Computed values

When the (110) surface of MgO in F-43m (8.0 Å film) is calculated with r²SCAN+rVV10 (remark: doubtful: it includes the strain energy of another functional's geometry), the surface formation energy is 1.71 J/m^2. In experiments on MgO (phase not stated), the surface energy is 1.2 J/m² (single crystal, effective cleavage initiation energy, approximate mean, precracked and tested at 77 K, double-cantilever beam cleavage).

When substitutional silicon on the gallium site (SiGa) in ordered Ga$_{0.5}$Al$_{0.5}$Bi in P3m1 (biaxial ε$_{∥}$ = +2% on (0001), 11.1% Si) is calculated with RPBE, the density of states within about 0.4 eV of the Fermi energy is 0.138 states/eV per atom.

When a neutral missing barium atom (VBa) in cubic perovskite BZO (40-atom host supercell) is calculated with hybrid DFT (HSE06) (remark: doubtful: the moment doesn't fit the electron count, so bands are partly filled on this k-mesh), the calculated largest energy gap near the Fermi level is 4.747 eV, the calculated ε(lowest unoccupied) − ε(highest occupied) is 0.000 eV, the total magnetic moment per cell is 1 Bohr magnetons and the maximum site-projected spin moment is 0.059 Bohr magnetons. As measured, undoped BaZrO3 (cubic perovskite, Pm-3m) has a band gap of 5.3 eV.

We ran DFT-PBEsol on the (010) surface of In6P5As in Cm (6.3 Å film) and found that its E$_{vac}$ − E$_{VBM}$ is 5.11 eV.

When ScInGaN$_{3}$ in P3m1 is calculated with DFT-PBEsol, the elastic tensor component C$_{13}$ is 101.0 GPa, the elastic tensor component C$_{33}$ is 397.8 GPa, the elastic tensor component C$_{44}$ is 95.14 GPa, the VRH Poisson's ratio is 0.278, the isotropic aggregate V$_{P}$ is 7.125 km s⁻¹ and the shear sound speed (polycrystalline) is 3.952 km s⁻¹.

When YTaO$_{4}$ (yttrium orthotantalate) in P2$_{1}$ is calculated with MACE-MPA-0 (machine-learned potential), the V/N is 12.3 A^3/atom. Experiment gives YTaO4 (P2/c) a volume of 12.22 Å³/atom (diffraction).

When a neutral gallium-on-titanium antisite defect (GaTi) in GaTiTaO$_{6}$ in P4$_{2}$nm (36-site supercell, all Δμ = 0 relative to the elemental phases) is calculated with WC (remark: doubtful: it includes the strain energy of another functional's geometry), the energy of formation is 5.58 eV.

We ran PBE+D3 on a neutral P interstitial in Cu3PS4 in Pmn21 (32-atom cell) and found that its calculated largest energy gap near the Fermi level is 0.273 eV and its calculated ε(lowest unoccupied) − ε(highest occupied) is 0.042 eV.

When a (10$\bar{1}$0)-oriented surface of Li$_{2}$HCl in R$\bar{3}$m (slab thickness = 3.8 Å) is calculated with HSE06@PBE, the E$_{vac}$ − E$_{VBM}$ is 6.33 eV.

When V substituting for W in NaNbWO6 in R3 (1 in 4) is calculated with optB88-vdW (remark: doubtful: it includes the strain energy of another functional's geometry), the substitution energy E$_{sub}$ is 1.57 eV.

When the (100) surface of PdSeS in Pca21 (11.4 Å film) is calculated with DFT-PBEsol, the work function φ is 5.14 eV.

When Bi substituting for Sb in La4Sb3 in I-43d (1 in 12) is calculated with DFT (LDA), the density of states within about 0.4 eV of the Fermi energy is 0.855 states/eV per atom.

When a neutral missing scandium atom (VSc) (site 4 of 4) in ordered Sc$_{0.875}$In$_{0.125}$N in C2/m (32-atom host supercell) is calculated with DFT (r2SCAN) (remark: doubtful: the moment doesn't fit the electron count, so bands are partly filled on this k-mesh), the calculated largest energy gap near the Fermi level is 1.139 eV and the calculated ε(lowest unoccupied) − ε(highest occupied) is 0.000 eV.

We ran DFT-PBEsol on a (10$\bar{1}$0)-oriented surface of CdS (cadmium(II) sulfide) in P6$_{3}$mc (slab thickness = 10.9 Å) (remark: doubtful: it includes the strain energy of another functional's geometry) and found that its surface formation energy is 0.47 J/m^2.

We ran SCAN on a neutral missing zinc atom (VZn) (site 3 of 3) in Mg$_{2}$CdZn$_{3}$S$_{6}$ in P3m1 (36-site supercell, all Δμ = 0 relative to the elemental phases) (remark: doubtful: it includes the strain energy of another functional's geometry) and found that its energy of formation is 4.54 eV.

When substitutional copper on the cadmium site (CuCd) in ordered Cd$_{0.5}$Mg$_{0.5}$S in P3m1 (1 in every 9 substituted) is calculated with AM05, the calculated largest energy gap near the Fermi level is 1.723 eV and the calculated ε(lowest unoccupied) − ε(highest occupied) is 0.000 eV.

We ran DFT (LDA) on a (001)-oriented surface of B1 hafnium mononitride (slab thickness = 11.4 Å) and found that its surface formation energy is 1.95 J/m^2.

When an isolated sheet of ordered Hf$_{0.4}$Zr$_{0.2}$Ti$_{0.4}$S$_{2}$ in C2 (1-layer slab) is calculated with PBE+D3(BJ), the average distance from each atom to its closest neighbor is 2.464 Å, the thickness between the outermost atoms is 2.910 Å, the lattice parameter along the a axis is 6.120 Å and the b-axis length is 17.66 Å.

When a (110)-oriented surface of chalcopyrite cadmium germanium diarsenide in I$\bar{4}$2d (slab thickness = 6.3 Å) is calculated with DFT (LDA), the E$_{vac}$ − E$_{VBM}$ is 5.36 eV.

When a sheet of Sb2STe2 is calculated with DFT-PBEsol (remark: doubtful), the E$_{vac}$ − E$_{VBM}$ is 5.74 eV.

We ran PBE+D3(BJ) on an isolated sheet of ordered GaSe$_{0.5}$S$_{0.5}$ in R3m (1-layer slab) and found that its average distance from each atom to its closest neighbor is 2.421 Å, its thickness between the outermost atoms is 4.731 Å and its lattice parameter along the a axis is 3.703 Å.

When a neutral missing oxygen atom (VO) in anatase-type zirconium oxide in I4$_{1}$/amd (Zr-rich limit, 30-atom supercell) is calculated with DFT (r2SCAN) (remark: doubtful: it includes the strain energy of another functional's geometry), the energy of formation is 1.16 eV.

We ran DFT (r2SCAN) on a (010)-oriented surface of Ta$_{2}$O$_{5}$ (tantalum(V) oxide) in Cmmm (slab thickness = 19.7 Å) (remark: doubtful: it includes the strain energy of another functional's geometry) and found that its surface formation energy is 0.84 J/m^2.

We ran DFT-PBEsol on a neutral missing gallium atom (VGa) in ordered Ba$_{0.5}$Ca$_{0.5}$Ga$_{2}$O$_{4}$ in Imm2 (28-atom host supercell) and found that its calculated largest energy gap near the Fermi level is 2.741 eV and its calculated ε(lowest unoccupied) − ε(highest occupied) is 0.285 eV.

We ran PET-OMat-S (machine-learned potential) on the (11-20) surface of Ge5Si in P3m1 (4.0 Å film, hydrogen-capped) and found that its excess energy per unit surface area vs. the bulk and free H$_{2}$ molecules is 0.207 J/m^2.

When a (010)-oriented surface of GaAl$_{2}$As$_{2}$P in Cm (slab thickness = 10.0 Å) is calculated with DFT-PBE, the surface formation energy is 0.72 J/m^2.

When a (11$\bar{2}$0)-oriented surface of InGaS$_{3}$ in R3c (slab thickness = 12.7 Å) is calculated with DFT-PBE (remark: doubtful: it includes the strain energy of another functional's geometry), the surface formation energy is 0.01 J/m^2.

We ran DFT-PBE on the (110) surface of rock-salt HfC in Fm-3m (8.1 Å film) (remark: doubtful: it includes the strain energy of another functional's geometry) and found that its surface formation energy is 3.86 J/m^2. As measured, HfC (phase not stated) has a mean surface energy of 2.13 J/m² (1723 K, multiphase equilibrium).

We ran DFT-PBE on a (0001)-oriented surface of α-quartz silicon dioxide in P3$_{1}$21 (slab thickness = 9.2 Å) and found that its average distance from each atom to its closest neighbor is 1.599 Å, its distance between the top and bottom atomic planes of the slab is 8.430 Å and its shortest interatomic distance d$_{min}$ is 1.527 Å.

We ran PET-MAD-S 1.6+D3(BJ) (machine-learned potential) on Ga3AlN2P2 in Cm and found that its Θ$_{D}$ (elastic) is 534.4 K.

When Co$_{2}$SbAsSe$_{2}$ in P2$_{1}$ is calculated with DFT (LDA), the hole eff. mass (directional harmonic avg.) is 0.449 m₀.

We ran HSE06@PBE on a (100)-oriented surface of TaNbO$_{5}$ in Pmn2$_{1}$ (slab thickness = 9.5 Å) and found that its calculated minimum direct band gap is 4.228 eV.